formula & symmetry & system & theory & remark & result & measured \\
\hline
CdHgZr2S6 & R32 & +1.6% biaxial strain in the (0001) plane, other dimensions held & DFT (LDA) & - & calculated lowest direct bandgap 0.999 eV & - \\
Mo2SSe3 & P2/m & +1.5% shear strain between [010] and [001] & GLLB-SC & - & calculated lowest direct bandgap 1.638 eV & - \\
InAlN2 & P3m1 & - & GW (G0W0@PBE) & - & calculated lowest direct bandgap 1.373 eV & Al0.5In0.5N (alloy, wurtzite, P63mc): optical gap 2.56 eV (film, sputtered on sapphire, degenerate n-type 10^20-10^21 cm-3, Burstein-Moss shifted) \\
BaSrZr2O6 & Cmcm & -1.6% biaxial strain in the (001) plane & mBJ & - & calculated lowest direct bandgap 4.378 eV & - \\
GeSi3O8 & P321 & -2% biaxial strain in the (0001) plane & DFT-PBE & - & calculated lowest direct bandgap 4.648 eV & - \\
Sr2TiSnO6 & P4/m & on the lattice of Sr2HfSnO6 & PW91 & - & calculated lowest direct bandgap 2.635 eV & - \\
LaPbAlTiO6 & P42/mmc & -3% biaxial strain in the (001) plane, other dimensions held & DFT-HSE06 & - & calculated lowest direct bandgap 3.452 eV & - \\
GeSi4C5 & I-4m2 & - & DFT (LDA) & - & calculated lowest direct bandgap 1.623 eV & - \\
CsMnBi & P4/nmm & on the lattice of RbMnBi & DFT-HSE06 & - & calculated lowest direct bandgap 1.320 eV; largest on-site spin moment 4.407 μB & unstrained CsMnBi (P4/nmm): ordered moment 4.33 μB (powder, for Mn, 8.5 K, neutron diffraction) \\
ScSbSe2Te & R3m & +0.75% uniaxial strain along [1-100] & HSEsol & - & calculated lowest direct bandgap 0.724 eV & - \\
cadmium sulfide & P63mc & on the lattice of CdSe & WC & - & calculated lowest direct bandgap 0.652 eV & unstrained CdS (wurtzite, P63mc): band gap 2.42 eV (at Γ) \\
SnZnTe2 & P63mc & - & AM05 & - & calculated lowest direct bandgap 0.768 eV & - \\
GaAl5P3As3 & P3m1 & -1% biaxial strain in the (0001) plane & DFT (LDA) & - & calculated lowest direct bandgap 1.619 eV & - \\
YGaAlN3 & Cm & +1.5% uniaxial strain along [001] & HSE06@PBE & - & calculated lowest direct bandgap 4.030 eV & - \\
HfZrS2Se2 & Cm & - & PBE+D3(BJ) & - & calculated lowest direct bandgap 0.450 eV & - \\
CdZn3S4 & P3m1 & - & PBE0@PBE & - & calculated lowest direct bandgap 3.365 eV & Cd0.25Zn0.75S (alloy, P63mc): band gap 3.2 eV (film, optical absorption) \\
HgZnSe2 & P3m1 & - & HSE03 & - & calculated lowest direct bandgap 0.641 eV & - \\
Ga2AlP3 & P3m1 & - & HSEsol & - & calculated lowest direct bandgap 2.597 eV & - \\
CdZnSSe & P3m1 & +1.5% biaxial strain in the (11-20) plane & DFT (LDA) & - & calculated lowest direct bandgap 0.554 eV & Cd0.5Zn0.5S0.5Se0.5 (wurtzite, P63mc): band gap 2.45 eV (film, 300 K, optical transmission) \\
YLuO3 & R-3c & - & DFT-PBEsol & doubtful & calculated lowest direct bandgap 3.623 eV & - \\
LiZnF3 & Pnma & - & DFT-r2SCAN & - & calculated lowest direct bandgap 4.857 eV & - \\
GeSb2SeTe3 & - & sheet, +1% uniaxial strain along a shortest lattice vector, other dimensions held & DFT-HSE06 & - & calculated lowest direct bandgap 0.693 eV & - \\
Hg2Be2S3Se & P3m1 & - & AM05 & - & calculated lowest direct bandgap 0.461 eV & - \\
ZnGeCl6 & - & sheet & HSE06@PBE & - & calculated lowest direct bandgap 4.054 eV & - \\
zinc oxide & F-43m & +1.6% uniaxial strain along [111] & DFT-PBEsol & - & calculated lowest direct bandgap 0.525 eV & unstrained ZnO (zinc blende, F-43m): band gap 3.27 eV \\
Mg3ZnSn2O8 & R-3m & - & PBE0@PBE & - & calculated lowest direct bandgap 3.879 eV & - \\
Ba3ZnP2Te & P4/mmm & - & HSE06@PBE & - & calculated lowest direct bandgap 1.357 eV & - \\
Al3AsSb2 & Imm2 & - & GW (G0W0@PBEsol) & - & calculated lowest direct bandgap 1.688 eV & - \\
Li3VO4 & Pmn21 & at 6 GPa & DFT-PBE & - & calculated lowest direct bandgap 4.081 eV & Li3VO4 (Pmn21) at ambient pressure: optical gap 3.87 eV (single crystal, UV-visible transmission edge) \\
SnBi2Te4 & - & sheet & DFT-PBE & doubtful & calculated lowest direct bandgap 0.950 eV & - \\
ScB3N4 & P-43m & - & GW (G0W0@PBE) & - & calculated lowest direct bandgap 4.573 eV & - \\
aluminum sulfide & R-3 & on the lattice of Cr2S3 & DFT-PBE & - & calculated lowest direct bandgap 2.382 eV & unstrained Al2S3 (P61): band gap 4.1 eV \\